Q: What does PBEsol give for Ir3La in R-3m, No. 166 (P = 16 GPa)?
A: The calculated energy gap is 0.00 eV.
In the lab, Ir3La (R-3m) at ambient pressure shows a band gap of 0 eV (a metal, no gap).

Task: estimate the HSE06@PBE result for lithium orthotellurate in R-3, No. 148 (+2.4% (0001) biaxial strain).
Answer: calculated smallest direct gap 4.991 eV

Task: estimate the PBE result for BiGaMn6 in P-6m2, No. 187.
Answer: unit-cell edge length a 5.421 angstrom, lattice parameter c 4.276 angstrom, density ρ 9.282 g/cm3, average nearest-neighbor distance 2.534 angstrom, min. Mn–1NN distance 2.378 angstrom and d_max from Mn to its first coordination shell 3.043 angstrom

Q: What does GW (G0W0@PBE) give for 4H-SiC in P63mc (-3.6% biaxial strain in the (0001) plane, other dimensions held)?
A: The calculated energy gap is 2.87 eV.
When unstrained SiC (4H, P63mc) is measured, the band gap is 3.26 eV (300 K).

Task: estimate the HSE06 result for yttrium sesquioxide in R-3c, No. 167.
Answer: calculated smallest direct gap 6.216 eV
Experimentally, Y2O3 (Ia-3) has a band gap of 5.6 eV (approximate value).

Q: What does PBEsol give for TaNbN in P4/nmm?
A: The unit-cell edge length a is 3.122 angstrom, the lattice parameter c is 7.911 angstrom, the density ρ is 12.40 g/cm3, the average nearest-neighbor distance is 2.202 angstrom, the min. N–1NN distance is 2.201 angstrom and the d_max from N to its first coordination shell is 2.227 angstrom.

Q: What does mBJ give for AuGaGeSe4 in I-4, No. 82 (remark: doubtful)?
A: The directionally averaged hole effective mass (harmonic mean) is 0.364 m₀.

Task: estimate the r²SCAN result for Y3AlN4 in R-3m.
Answer: formation energy per atom -1.66 eV per atom

Q: What does LDA give for InB2Sb2As in P3m1 (at 6 GPa)?
A: The mean atomic volume is 19.3 Å3/atom.

Q: What does PBE give for Al6CuPt2 in I4/mmm, No. 139 (-0.75% (001) biaxial strain)?
A: The lowest zone-center optical phonon frequency (negative if imaginary) is 86.91 cm-1.

Task: estimate the WC result for Co3Fe5Pt2 in P4/mmm, No. 123 (lattice parameters set to Fe5Co3Ni2 values).
Answer: magnetic moment per atom 1.84 μ_B/atom

Q: What does SevenNet-l3i5 (machine-learned potential) give for BaSrTi2O6 in Amm2?
A: The mean atomic volume is 12.9 Å3/atom.

Task: estimate the PET-MAD-S 1.6 (machine-learned potential) result for CdSiAs2 in R3m (+1.2% biaxial strain in the (0001) plane).
Answer: mean atomic volume 25.4 Å3/atom

Q: What does SevenNet-l3i5 (machine-learned potential) give for CrHf3N4 in Pm-3m, No. 221?
A: The mean atomic volume is 11.2 Å3/atom.

Task: estimate the GW (G0W0@PBE) result for rock-salt SrTe in Fm-3m.
Answer: calculated energy gap 2.78 eV
Experiment gives it a smallest direct gap of 3.6 eV (optical spectroscopy).

Q: What does r2SCAN+rVV10 give for AlBN2 in C2/m, No. 12 (P = 4.5 GPa)?
A: The calculated energy gap is 2.95 eV.

Task: estimate the r²SCAN result for ordered Cd0.5Zn0.5Se in P3m1, No. 156 (remark: doubtful: it includes the strain energy of another functional's geometry).
Answer: relative energy vs. the R3m polymorph 2.30 meV atom⁻¹

Task: estimate the PBE result for HfO6PbSnSr in Pmmm, No. 47.
Answer: d_max from O to its first coordination shell 2.078 angstrom

Task: estimate the PET-MAD-S 1.6 (machine-learned potential) result for Cd3SeTe2 in P3m1, No. 156 (under uniaxial strain of +0.5% in the [1-100] direction).
Answer: total energy per atom referenced to zero strain 0.068 meV atom⁻¹ and σ_uniaxial (tensile > 0) 0.158 GPa

Q: What does PBE+D3(BJ) give for ordered In0.75Ga0.25Te0.25Se0.75 in Pm, No. 6 (-2.25% (001) biaxial strain)?
A: The mean atomic volume is 28.6 Å3/atom.

Q: What does PBE give for Ge2SiN4 in Cc?
A: The min. Si–1NN distance is 1.754 angstrom and the d_max from Si to its first coordination shell is 1.786 angstrom.

Task: estimate the RPBE result for MoPI in P-6m2.
Answer: magnetic moment per atom 0.32 μ_B/atom

Task: estimate the PET-OMat-S (machine-learned potential) result for B2CoFe in Pmn21, No. 31.
Answer: K0 275 GPa

Task: estimate the PET-MAD-S 1.6 (machine-learned potential) result for ordered LaCl1.5Br1.5 in P-6, No. 174.
Answer: elastic stiffness constant C44 24.90 GPa